DFT results

Compound	Symmetry	Case	Theory	Remark	Result	observed
Ni₃Ru₇	Amm2	biaxial ε∥ = -1.6%, (100) plane	GGA-PBE	-	cell length a 4.289 Å; length of lattice vector b 2.647 Å; lattice constant c 22.38 Å; theoretical density 11.55 g/cm3; mean distance to the closest neighbouring atom 2.550 Å; shortest Ni–neighbor distance in the first coordination shell 2.454 Å	-
CuNa₂F₄	P2₁/c	+1% uniaxial strain parallel to [010]	SevenNet-l3i5 (machine-learned potential)	-	volume per atom 12.8 Å^3/atom	unstrained CuNa2F4 (P21/c): volume 12.26 Å³/atom (diffraction)
ScCu3In2O6	C2/m	+1.6% biaxial strain in the (001) plane, other dimensions held	GGA-PBEsol	-	me* 0.63 m_e	-
In4Ga2Sb3As3	P-4m2	-	PET-OMAD-S (machine-learned potential)	-	volume per atom 29.4 Å^3/atom	-
CdSnSeTe	P3m1	-	r²SCAN	without LO-TO splitting	ω_max(Γ) 149 cm⁻¹	-
NbTaAg₂O₆	R3	biaxial ε∥ = +4.5%, (0001) plane	revTPSS	-	calculated minimum direct band gap 1.918 eV	-
PbGeSi₂O₈	P3	-	GGA-PBE	-	me* 0.85 m_e	-
SnSi2O6	C222	at 4 GPa	GGA-PBE	-	me* 0.63 m_e	-
Nb5O12	C2	-0.8% biaxial strain in the (100) plane	GGA-PBE	-	cell length a 11.57 Å; length of lattice vector b 7.899 Å; lattice constant c 6.566 Å; theoretical density 3.814 g/cm3; mean distance to the closest neighbouring atom 1.866 Å; shortest Nb–neighbor distance in the first coordination shell 1.847 Å	-
SnGeO₄	Pmn2₁	-	GW (G0W0 from PBE)	-	calculated bandgap energy 2.06 eV	-
1T-PdTe₂	-	+2% [11̄00] uniaxial strain, lateral dimensions fixed	MACE-MPA-0 (machine-learned potential)	without LO-TO splitting	ω_max(Γ) 152 cm⁻¹	-
LaRu2As2	I4/mmm	-	r²SCAN	-	N(E) within ~0.2 eV of EF 0.481 states/eV per atom	-
ZrTaBa₂O₆	P4/mmm	P = 5 GPa	GGA-PBEsol	-	cell length a 4.089 Å; lattice constant c 8.205 Å; theoretical density 7.782 g/cm3; mean distance to the closest neighbouring atom 2.201 Å; shortest O–neighbor distance in the first coordination shell 2.002 Å; maximum first-shell O–neighbour separation r_max 2.100 Å	-
ZnCdTe₂	R3m	P = 0.5 GPa	GGA-PBE	-	cell length a 4.499 Å; lattice constant c 22.18 Å; theoretical density 5.547 g/cm3; mean distance to the closest neighbouring atom 2.715 Å; shortest Zn–neighbor distance in the first coordination shell 2.664 Å; maximum first-shell Zn–neighbour separation r_max 2.721 Å	-
Bi₂O₂Se	I4/mmm	biaxial ε∥ = +1.2%, (110) plane	GGA-PBEsol	-	relative change in the (110) interplanar spacing -0.677 %	-
Ti₃PbSr₂O₉	P4/mmm	P = 8 GPa	r²SCAN	-	cell length a 3.871 Å; lattice constant c 11.62 Å; theoretical density 6.390 g/cm3; mean distance to the closest neighbouring atom 2.092 Å; shortest Ti–neighbor distance in the first coordination shell 1.928 Å; maximum first-shell Ti–neighbour separation r_max 1.953 Å	-
In₂PCl	R3̄m	-	PET-OMAD-S (machine-learned potential)	-	single-crystal elastic constant C44 4.62 GPa	-
Zn₃S₂Se	Cm	-2.4% uniaxial strain parallel to [100]	r²SCAN	-	maximum first-shell Se–neighbour separation r_max 2.437 Å; mean lateral strain ε_lat 0.743 %	-
CdI2-type HfS₂	-	-	HSEsol	-	calculated bandgap energy 1.55 eV	band gap 1.7 eV
NaScNi4Si2	P-6m2	-	GGA-PBEsol	-	theoretical density 4.980 g/cm3; mean distance to the closest neighbouring atom 2.421 Å; cell length a 3.907 Å; lattice constant c 9.052 Å; Sc-site bond length averaged over the 14 nearest neighbours 2.836 Å	-
Sn₃GeSe₈	P2/m	+2% [100] uniaxial strain, lateral dimensions fixed	PBE+D3(BJ)	-	strain energy 3.085 meV atom⁻¹; tension-positive uniaxial stress 2.024 GPa	-
SnSiC₂	P6₃mc	-0.5% uniaxial strain parallel to [0001]	LDA	-	calculated bandgap energy 1.11 eV	-
ZrTi2PtSi4	Pm	-	PET-OMat-S (machine-learned potential)	-	volume per atom 15.8 Å^3/atom	-
BiNaS₂	R3̄m	-	GGA-PBE	-	volume per atom 24.4 Å^3/atom	-
Ga₃AlP₃As	Cm	-	GGA-PBE	-	calculated bandgap energy 1.31 eV	-
LiAuTaCl6	R3	at 0.5 GPa	LDA	-	N(E) within ~0.2 eV of EF 0.615 states/eV per atom	-
Ni₅Fe₂Mn	C222	-	GGA-PBEsol	-	cell length a 4.922 Å; length of lattice vector b 7.122 Å; lattice constant c 4.954 Å; theoretical density 8.799 g/cm3; mean distance to the closest neighbouring atom 2.446 Å; shortest Mn–neighbor distance in the first coordination shell 2.461 Å	-
Al	I4/mmm	-	CHGNet 0.3.0 (machine-learned potential)	-	volume per atom 18.6 Å^3/atom	Al (Fm-3m): volume 16.41 Å³/atom (diffraction)
Hf₂SnSiO₈	Imm2	-	GGA-PBEsol	-	harmonic mean of the directional hole effective masses 1.668 m_e	-
Nb₅Ta₃N₈	P3m1	biaxially strained by +3% in the (0001) plane, cell otherwise fixed	r²SCAN	-	mean distance to the closest neighbouring atom 2.265 Å; shortest Nb–neighbor distance in the first coordination shell 2.266 Å; maximum first-shell Nb–neighbour separation r_max 2.280 Å	-
Ti₂CaSrO₆	P4mm	biaxial ε∥ = +1.2%, (001) plane	rigid-ion Morse (force field)	doubtful	volume per atom 11.9 Å^3/atom	-
In₄N₃As	Amm2	-	GGA-PBE	-	N(E) within ~0.2 eV of EF 0.125 states/eV per atom	-